Computed values

r²SCAN gives Ti4TaNb2 (P-1) a shear modulus of 39.7 GPa, a Young's modulus E of 109 GPa, a Poisson ratio (ν) of 0.37, a crystallographic density D_x of 7.54 g cm⁻³, a bulk modulus B of 137 GPa and a universal anisotropy factor A_U of 0.48. r2SCAN+rVV10 gives NbS2 (No. 63) a shear modulus of 32.2 GPa, a Young's modulus E of 79.9 GPa, a Poisson ratio (ν) of 0.24, a crystallographic density D_x of 4.44 g cm⁻³, a bulk modulus B of 36.7 GPa and a universal anisotropy factor A_U of 4.9. Experimentally, NbS2 (3-layer polytype, R3m) has a bulk modulus of 57 GPa (powder X-ray diffraction in a diamond anvil cell to 14 GPa). Experimentally, NbS2 (rhombohedral, R3m) has a density of 4.4 g/cm³ (298 K). r²SCAN gives Hf4Fe3Zn (No. 123) a shear modulus of 69.1 GPa, a Young's modulus E of 178 GPa, a Poisson ratio (ν) of 0.28, a crystallographic density D_x of 12.2 g cm⁻³, a bulk modulus B of 138 GPa and a universal anisotropy factor A_U of 0.06. r²SCAN gives La2Ir2Si2C (No. 12) a shear modulus of 59.8 GPa, a Young's modulus E of 152 GPa, a Poisson ratio (ν) of 0.27, a crystallographic density D_x of 9.05 g cm⁻³, a bulk modulus B of 102 GPa and a universal anisotropy factor A_U of 1.7. r²SCAN gives PdCu2Au (I4/mmm) a shear modulus of 51.0 GPa, a Young's modulus E of 139 GPa, a Poisson ratio (ν) of 0.36, a crystallographic density D_x of 12.9 g cm⁻³, a bulk modulus B of 167 GPa and a universal anisotropy factor A_U of 2.5. r²SCAN gives SrY2F8 (No. 12) a shear modulus of 26.7 GPa, a Young's modulus E of 72.9 GPa, a Poisson ratio (ν) of 0.37, a crystallographic density D_x of 4.78 g cm⁻³, a bulk modulus B of 89.0 GPa and a universal anisotropy factor A_U of 8.9. r²SCAN predicts that V4WRu5 (No. 123) has a shear modulus of 91.9 GPa, a Young's modulus E of 248 GPa, a Poisson ratio (ν) of 0.35, a crystallographic density D_x of 10.8 g cm⁻³, a bulk modulus B of 272 GPa and a universal anisotropy factor A_U of 0.31. r²SCAN gives La2SiO4(CO3) (No. 2) a shear modulus of 46.1 GPa, a Young's modulus E of 122 GPa, a Poisson ratio (ν) of 0.32, a crystallographic density D_x of 5.04 g cm⁻³, a bulk modulus B of 111 GPa and a universal anisotropy factor A_U of 0.51.